C16H10N4 (P-1): theory against experiment

Volume
- calculated, r²SCAN+rVV10: 9.23 Å³/atom
- expt.: 9.86 Å³/atom (298 K, diffraction)